Simulation summary

BC2N (space group P2221), -1% uniaxial strain along [001]
functional: PBEsol
lattice constant a: 3.587 Å
lattice constant b: 3.637 Å
lattice constant c: 3.551 Å
density: 3.500 g/cm³
mean distance to the nearest neighbour: 1.543 Å
shortest distance from B to its first shell of neighbours: 1.569 Å

Sc3GaN4 (space group P4/mmm)
functional: r2SCAN
lattice constant a: 3.151 Å
lattice constant c: 8.835 Å
density: 4.935 g/cm³
mean distance to the nearest neighbour: 2.167 Å
shortest distance from Ga to its first shell of neighbours: 2.150 Å
longest distance from Ga to its first shell of neighbours: 2.228 Å

TaVN2 (space group P-6m2), at 6 GPa
functional: r2SCAN
lattice constant a: 2.840 Å
lattice constant c: 5.499 Å
density: 11.24 g/cm³
mean distance to the nearest neighbour: 2.115 Å

Sn3Bi2 (space group Pn-3m), +3% uniaxial strain along [111]
functional: PBE
lattice constant a: 7.324 Å
density: 6.553 g/cm³
mean distance to the nearest neighbour: 3.167 Å
shortest distance from Bi to its first shell of neighbours: 3.166 Å
longest distance from Bi to its first shell of neighbours: 3.184 Å
mean transverse strain: -1.484 %

BaSrTi2S6 (space group P-6m2)
functional: PBEsol
lattice constant a: 6.581 Å
lattice constant c: 5.708 Å
density: 3.979 g/cm³
mean distance to the nearest neighbour: 2.584 Å

Ni5In4Sn3 (space group I4mm)
functional: PBE
lattice constant a: 8.429 Å
lattice constant c: 6.194 Å

TaN (space group P63mc), at a pressure of 8 GPa
functional: PBE
lattice constant a: 3.108 Å
lattice constant c: 6.085 Å
density: 12.72 g/cm³
mean distance to the nearest neighbour: 1.962 Å
mean distance from the Ta site to its 4 nearest neighbours: 2.061 Å
observed: TaN (phase not stated) at ambient pressure: density 13800 kg/m³, or 13.8 g/cm³

CrN (space group I4/mmm), -1% (001) biaxial strain
functional: PBEsol
lattice constant a: 2.855 Å
lattice constant c: 4.071 Å
density: 6.604 g/cm³
mean distance to the nearest neighbour: 2.019 Å
shortest distance from Cr to its first shell of neighbours: 2.019 Å
longest distance from Cr to its first shell of neighbours: 2.035 Å
observed: unstrained CrN (fcc, Fm-3m): density 6.14 g/cm³

MgInAlO4 (space group R3m), at a pressure of 4.5 GPa
functional: PBE
lattice constant a: 3.286 Å
lattice constant c: 25.17 Å
density: 4.869 g/cm³
mean distance to the nearest neighbour: 1.943 Å
shortest distance from Al to its first shell of neighbours: 1.857 Å
longest distance from Al to its first shell of neighbours: 1.898 Å

GdHf2SiC (space group Cmcm)
functional: PBE+U
lattice constant a: 3.677 Å
lattice constant b: 13.04 Å
lattice constant c: 8.168 Å

K2NaGaAs2 (space group Ibam), -1% (001) biaxial strain
functional: PBEsol
lattice constant a: 6.634 Å
lattice constant b: 14.63 Å
lattice constant c: 6.575 Å
density: 3.338 g/cm³
mean distance to the nearest neighbour: 2.849 Å
shortest distance from Na to its first shell of neighbours: 2.928 Å
observed: K2NaGaAs2 (Ibam): a = 6.733, b = 14.809, c = 6.574 Å (diffraction, on the paper's own axes); unstrained K2NaGaAs2 (Ibam): density 3.25 g/cm³ (X-ray density)

BaSrHfTiO6 (space group Pmmm)
functional: PBEsol
lattice constant a: 4.052 Å
lattice constant b: 5.691 Å
lattice constant c: 5.695 Å
density: 6.919 g/cm³
mean distance to the nearest neighbour: 2.156 Å

NbW2Mo2 (space group Cm), +3.6% (001) biaxial strain
functional: r2SCAN
lattice constant a: 13.60 Å
lattice constant b: 4.670 Å
lattice constant c: 2.682 Å
density: 12.86 g/cm³
mean distance to the nearest neighbour: 2.682 Å
shortest distance from Nb to its first shell of neighbours: 2.682 Å

HfTaFe4 (space group P-3m1)
functional: PBE
lattice constant a: 4.865 Å
lattice constant c: 7.948 Å

NdLa (space group R-3m)
functional: PBE
lattice constant a: 3.682 Å
lattice constant c: 18.15 Å
density: 6.622 g/cm³
mean distance to the nearest neighbour: 3.682 Å
shortest distance from La to its first shell of neighbours: 3.682 Å
longest distance from La to its first shell of neighbours: 3.697 Å

ZrSi5N8 (space group Pm), +3% biaxial strain in the (010) plane
functional: PBE
lattice constant a: 8.064 Å
lattice constant b: 2.970 Å
lattice constant c: 8.117 Å
density: 3.329 g/cm³
mean distance to the nearest neighbour: 1.787 Å
shortest distance from Si to its first shell of neighbours: 1.726 Å

ScZnInO4 (space group R3m)
functional: PBE
lattice constant a: 3.437 Å
lattice constant c: 26.86 Å
density: 5.241 g/cm³
mean distance to the nearest neighbour: 2.055 Å
shortest distance from Zn to its first shell of neighbours: 1.997 Å
longest distance from Zn to its first shell of neighbours: 2.064 Å

BiPO4 (space group Cmcm)
functional: r2SCAN
lattice constant a: 6.994 Å
lattice constant b: 6.399 Å
lattice constant c: 7.202 Å
density: 6.263 g/cm³
mean distance to the nearest neighbour: 1.681 Å
observed: BiPO4 (P21/m): density 6.323 g/cm³

AlInGa6As8 (space group I-42m)
functional: LDA
lattice constant a: 5.665 Å
lattice constant c: 22.69 Å
density: 5.289 g/cm³
mean distance to the nearest neighbour: 2.445 Å
shortest distance from Al to its first shell of neighbours: 2.435 Å
longest distance from Al to its first shell of neighbours: 2.435 Å

Sn4SeTe3 (space group P4/mmm), -1.5% (001) biaxial strain
functional: PBEsol
lattice constant a: 4.321 Å
lattice constant c: 12.45 Å
density: 6.693 g/cm³
mean distance to the nearest neighbour: 3.032 Å
shortest distance from Te to its first shell of neighbours: 3.055 Å
longest distance from Te to its first shell of neighbours: 3.232 Å

Cs2LiLaCl6 (space group P4/mmm)
functional: PBE
lattice constant a: 7.587 Å
lattice constant c: 5.631 Å
density: 3.199 g/cm³
mean distance to the nearest neighbour: 2.910 Å
shortest distance from Cs to its first shell of neighbours: 3.794 Å
longest distance from Cs to its first shell of neighbours: 3.889 Å
observed: Cs2LiLaCl6 (elpasolite, Fm-3m): density 3.3 g/cm³ (single crystal, Ce-doped)

LaAu (space group Cmcm), -0.5% biaxial strain in the (001) plane
functional: r2SCAN
lattice constant a: 3.967 Å
lattice constant b: 11.48 Å
lattice constant c: 4.848 Å
density: 10.10 g/cm³
mean distance to the nearest neighbour: 3.163 Å
shortest distance from La to its first shell of neighbours: 3.179 Å
observed: LaAu (Cmcm): a = 3.95, b = 11.2, c = 4.78 Å (on the paper's own axes)

orthorhombic Mo2C, at a pressure of 5 GPa
functional: LDA
lattice constant a: 4.668 Å
lattice constant b: 5.937 Å
lattice constant c: 5.123 Å
density: 9.540 g/cm³
mean distance to the nearest neighbour: 2.067 Å
shortest distance from C to its first shell of neighbours: 2.067 Å
observed: Mo2C (Pbcn): a = 4.737, b = 6.032, c = 5.202 Å (powder XRD, on the paper's own axes); Mo2C (orthorhombic, Pbcn) at ambient pressure: density 9.18 g/cm³ (298 K)

NiO8Cl2, free-standing 2D crystal
functional: PBEsol
lattice constant a: 4.718 Å
mean distance to the nearest neighbour: 1.510 Å
height between the outermost atoms: 6.321 Å
shortest distance from Ni to its first shell of neighbours: 2.029 Å
longest distance from Ni to its first shell of neighbours: 2.029 Å

TaWMo2Se8 (space group P3m1)
functional: rev-vdW-DF2
lattice constant a: 3.341 Å
lattice constant c: 25.96 Å
density: 7.867 g/cm³
mean distance to the nearest neighbour: 2.558 Å

In3Ga2Al3N8 (space group P3m1), +1.2% strain applied along the [11-20] axis
functional: PBE
lattice constant a: 3.312 Å
lattice constant c: 21.66 Å
density: 5.420 g/cm³
mean distance to the nearest neighbour: 1.976 Å
shortest distance from Al to its first shell of neighbours: 1.881 Å
longest distance from Al to its first shell of neighbours: 2.001 Å

AuZnP3 (space group C2/m), +3% strain applied along the [100] axis
functional: PBEsol
lattice constant a: 6.142 Å
lattice constant b: 14.70 Å
lattice constant c: 4.612 Å
density: 6.487 g/cm³
mean distance to the nearest neighbour: 2.295 Å
shortest distance from Au to its first shell of neighbours: 2.328 Å

Ni2AsBi (space group P-6m2), +0.75% (0001) biaxial strain
functional: PBEsol
lattice constant a: 3.841 Å
lattice constant c: 5.148 Å
density: 10.13 g/cm³
mean distance to the nearest neighbour: 2.466 Å
shortest distance from As to its first shell of neighbours: 2.514 Å
longest distance from As to its first shell of neighbours: 2.514 Å

CuCo2AlO4 (space group C2/m)
functional: PBEsol
lattice constant a: 11.50 Å
lattice constant b: 2.837 Å
lattice constant c: 4.885 Å
density: 5.732 g/cm³
mean distance to the nearest neighbour: 1.875 Å
β of the conventional cell: 98.09 °

W3TaS4Se4 (space group P3m1), -0.8% (0001) biaxial strain
functional: PBE+D3(BJ)
lattice constant a: 3.226 Å
lattice constant c: 24.88 Å
density: 8.715 g/cm³
mean distance to the nearest neighbour: 2.471 Å
shortest distance from S to its first shell of neighbours: 2.413 Å
longest distance from S to its first shell of neighbours: 2.436 Å

hcp Hf, +1% strain applied along the [11-20] axis
functional: r2SCAN
lattice constant a: 3.193 Å
lattice constant c: 5.022 Å
density: 13.28 g/cm³
mean distance to the nearest neighbour: 3.117 Å
shortest distance from Hf to its first shell of neighbours: 3.117 Å
longest distance from Hf to its first shell of neighbours: 3.225 Å
observed: unstrained Hf (hcp, P63/mmc): a = 3.19, c = 5.05 Å; unstrained Hf (hexagonal, P63/mmc): density 13.31 g/cm³ (298 K)

orthorhombic LaTaO4
functional: r2SCAN
lattice constant a: 3.956 Å
lattice constant b: 14.73 Å
lattice constant c: 5.646 Å
density: 7.749 g/cm³
mean distance to the nearest neighbour: 2.024 Å
shortest distance from La to its first shell of neighbours: 2.382 Å
observed: a = 3.931, b = 14.793, c = 5.618 Å (diffraction, on the paper's own axes)